DFT results

vdW-DF-C09 run on sudovikovite (PtSe₂), neutral native Pt interstitial (Ptᵢ), in the selenium-rich limit, using a cell of 27 atoms (remark: doubtful: it includes the strain energy of another functional's geometry) finished: formation enthalpy = 2.85 eV
r²SCAN0 run on Rh₂O₃ (space group Pbcn), P dopant on an O site (PO) (site 1 of 2), site fraction 1/24 finished: M_tot per cell = 1 Bohr magnetons, largest single-site spin moment (m_max) = 0.171 Bohr magnetons
PET-OMAD-S (machine-learned potential) run on Nb₂W₆Mo₃ (space group C2/m) finished: cell volume per atom = 15.9 Å^3/atom
DFT-HSE06 run on RbIO₃ (space group Pmn2₁), (110)-oriented surface, 10.9 Å thick film finished: theoretical band gap Eg = 4.65 eV; vs measured: bulk RbIO3 (R3m): optical gap = 4.0 eV (at an unstated temperature)
DFT-r2SCAN run on Ca2RuCoSn4 (space group Pm) finished: DOS near EF (about ±0.4 eV) = 0.528 states/eV per atom
DFT-PBEsol run on BaTiS₄ (space group C2/c), (001)-oriented surface, 11.1 Å thick film finished: theoretical band gap Eg = 1.20 eV
r²SCAN+SOC run on Sr2AgZn (space group P4/mmm), (110) surface, 10.9 Å film finished: theoretical band gap Eg = 0.00 eV
AM05 run on In₄P₃Sb (space group P1), neutral vacant In site (VIn) (site 2 of 4), 32 atoms per supercell, pure elements as reference (remark: doubtful: it includes the strain energy of another functional's geometry) finished: formation enthalpy = 2.21 eV
DFT-PBEsol run on Ti₆Ni₂N (space group C2/m), (100)-oriented surface, 15.1 Å thick film finished: γ_surf = 2.59 J/m^2
PET-OMAD-S (machine-learned potential) run on Pd₅PtB₄ (space group C2) finished: bulk modulus K = 216 GPa
DFT-HSE06 run on Nb₅W₂ (space group I4/mmm), (100)-oriented surface, 8.0 Å thick film finished: WF = 3.71 eV
DFT (LDA) run on Nb2C (space group Pnma) finished: DOS near EF (about ±0.4 eV) = 0.502 states/eV per atom